Calculated properties

TiNbMoAl5 (P4/mmm, #123) by revTPSS -> calculated band gap 0.00 eV
zinc-blende beryllium telluride by PBEsol -> calculated band gap 1.84 eV; vs measured: band gap 2.8 eV (zinc blende, 300 K, indirect, optical reflection)
Cu3NbSe4 (P-43m), on the lattice of Cu3NbS4 by HSE06 -> calculated band gap 2.12 eV; vs measured: unstrained Cu3NbSe4 (P-43m): band gap 2.14 eV (powder, optical absorption)
TiC2 (P6/mmm) by PBE -> calculated band gap 0.00 eV
MoWN2 (P-6m2) by PBE -> calculated band gap 0.00 eV
AlN (aluminium nitride), under uniaxial strain of +0.75% in the [11-20] direction by HSE06@PBE -> calculated band gap 5.47 eV; vs measured: unstrained AlN (wurtzite, P63mc): band gap 6.2 eV (300 K, direct)
w-BN (P63mc), at 4 GPa by r2SCAN -> calculated band gap 5.75 eV; vs measured: BN (hexagonal (h-BN), P63/mmc) at ambient pressure: band gap 5.8 eV (reflection)
Mg2PI (R-3m, #166) by HSE06@PBE -> calculated band gap 1.63 eV
Rb2SiF6 (rubidium silicofluoride) (Fm-3m, #225) by HSE06 -> calculated band gap 9.64 eV
tetragonal PbTiO3 (P4mm), -2% biaxial strain in the (001) plane by GW (G0W0@LDA) -> calculated band gap 3.33 eV
ZnO (zinc monoxide) by PBE -> calculated band gap 0.72 eV; vs measured: band gap 3.3 eV (adamantine, 300 K)
LuAuGe (P63mc, #186), at the lattice parameters of LaAuGe by r2SCAN -> calculated band gap 0.00 eV